Simulation summary

tetragonal CsIn2Sb3Zn (space group P42/mmc, No. 131) / r2SCAN+rVV10 / cell volume per atom: 35.1 Å³/atom
AuCu3-type TbTl3 / r2SCAN / cell volume per atom: 26.4 Å³/atom [expt.: volume = 25.66 Å³/atom (diffraction)]
Au2O3 (space group Fdd2) / r2SCAN+rVV10 / cell volume per atom: 13.0 Å³/atom [expt.: volume = 12.95 Å³/atom (diffraction)]
orthorhombic Cl2HK (space group Pnnm, No. 58) / r2SCAN+rVV10 / ΔH_f: -1.46 eV atom⁻¹